First-principles data

Crystal; Space group; System; Theory; Remark; Result; observed
Ge2Sc2Te5; P-3m1; -; GW (G0W0@PBE); -; calculated smallest valence-to-conduction band gap at the same k-point 1.027 eV; -
strontium hafnate (SrHfO₃); P4/mbm; -; MACE-MPA-0 (machine-learned potential); -; V/N 14.0 Å^3/atom; -
W₂MoS₆; -; ultrathin sheet, +1% biaxial strain in its plane; DFT (PBEsol); -; ionisation energy 5.84 eV; -
SnGeS₃Se; P1; -; SevenNet-l3i5 (machine-learned potential); -; V/N 29.4 Å^3/atom; -
MnFeNi₆; P4/mmm; -0.8% biaxial strain in the (001) plane; MACE-MPA-0 (machine-learned potential); -; V/N 11.2 Å^3/atom; -
Hf₂V; P-3m1; -; PET-OMat-S (machine-learned potential); -; bulk modulus K 110 GPa; -
CuBiOTe; P4/nmm; -0.5% biaxial strain in the (001) plane; MACE-MPA-0 (machine-learned potential); -; "strain energy 0.361 meV atom⁻¹; mean biaxial stress (tension positive) -0.583 GPa"; -
MgSc₂O₄; Fd-3m; -; DFT (PBE); -; calculated electronic band gap 3.94 eV; -
AlGa₃N₂P₂; P3m1; -; DFT (PBEsol); -; "unit cell dimension a 3.501 Å; lattice parameter c 11.66 Å; mass density 4.375 g cm⁻³; mean nearest-neighbour distance 2.049 Å; shortest Ga–neighbor distance in the first coordination shell 1.949 Å; maximum first-shell Ga–neighbour separation r_max 2.352 Å"; -
YScIn₂N₄; Fmmm; -; PET-OMat-S (machine-learned potential); -; "GH 90.89 GPa; VRH Young's modulus 229.2 GPa; maximum phonon frequency at Γ (simulation cell) 574.9 cm⁻¹; total energy with respect to the Pmm2 configuration with 46% unlike-atom pairs 9.177 meV atom⁻¹; ν (Hill average) 0.261; vL (polycrystal) 6.508 km s⁻¹"; -
Pb2MoWO8; I-4; -1% uniaxial strain along [110]; DFT (PBEsol); -; calculated electronic band gap 2.69 eV; -
Na₂CaSnO₄; C2/m; +1.6% biaxial strain in the (010) plane; DFT-LDA; -; V/N 12.6 Å^3/atom; -
InSnTe2; P4/mmm; +1% biaxial strain in the (001) plane, other dimensions held; r2SCAN meta-GGA; -; "mean density of states in a window of roughly ±0.2 eV centred on EF 0.386 states/eV per atom; mean magnitude of the group velocity on the Fermi surface 6.421 10⁵ m/s; strain energy 2.002 meV atom⁻¹; mean biaxial stress (tension positive) 1.073 GPa"; -
PbZn₃Se₂Te₂; Pm; -; DFT (PBE); -; average Zn-site bond length (4 nearest neighbors) 2.608 Å; -
RuV₂NbO₈; Cm; -; DFT (PBE); doubtful: it includes the strain energy of another functional's geometry; heat of formation -2.12 eV atom⁻¹; -
MnFeCo; I4mm; -; vdW-DF-cx; -; "mean density of states in a window of roughly ±0.4 eV centred on EF 1.448 states/eV per atom; maximum atom-resolved spin moment 1.703 μB"; -
HfZrCl₈; P2; -1.5% biaxial strain in the (001) plane; rev-vdW-DF2; -; "hole conductivity effective mass (directional harmonic mean) 2.578 m₀; strain energy 1.682 meV atom⁻¹; mean biaxial stress (tension positive) -0.667 GPa"; -
monoclinic TiO; C2/m; -3% biaxial strain in the (001) plane; DFT (PBE); doubtful: the average over energy may be far from the value at the Fermi level itself, and can even change the other way; mean density of states in a window of roughly ±0.2 eV centred on EF 0.349 states/eV per atom; -
InGaN₂; P-4m2; +1% biaxial strain in the (001) plane, other dimensions held; GW (G0W0@PBE); -; calculated smallest valence-to-conduction band gap at the same k-point 0.809 eV; In0.5Ga0.5N (alloy, wurtzite, P63mc): band gap = 1.75 eV (film, 295 K, optical absorption)
ZrTiN₂; C2/m; -3% uniaxial strain along [001]; PET-MAD-S 1.6 (machine-learned potential); -; V/N 10.7 Å^3/atom; -
NbVO₄; Cmmm; +1.5% uniaxial strain along [001]; DFT (PBEsol); -; V/N 10.8 Å^3/atom; -
Pt₂MnGa; Fm-3m; -; DFT (PBEsol); -; V/N 14.4 Å^3/atom; -
NbWTi₂O₈; Immm; +4.5% uniaxial strain along [100]; vdW-DF-cx; -; "mean density of states in a window of roughly ±0.4 eV centred on EF 0.619 states/eV per atom; strain energy 17.73 meV atom⁻¹; uniaxial stress (tension positive) 10.88 GPa"; -
ScCu₂InO₄; P-3m1; -; DFT (PBEsol); -; CBM effective mass 0.49 m₀; -